Simulation summary

When tetragonal Ta3Ru4Ti (I4/mmm) is calculated with PET-OMat-S (machine-learned potential), the energy of formation is -0.42 eV per atom. When tetragonal Co2Pd2Ni (I4mm) is calculated with LDA (remark: doubtful), the magnetocrystalline anisotropy (positive for an easy axis) is -0.059 meV/atom and the magnetocrystalline anisotropy per volume (positive for an easy axis) is -0.805 MJ/m³. We ran PBEsol on CdP2 (Pna21) (-1% biaxial strain in the (100) plane) and found that its volume is 22.6 Å³ per atom. Experimentally, unstrained CdP2 (Pna21) has a volume of 23.07 Å³/atom (diffraction). When tetragonal CaCrCoC2 (I-4m2) (spin-parallel state) is calculated with r²SCAN-L (remark: doubtful), the net moment is 0.21 μB per atom.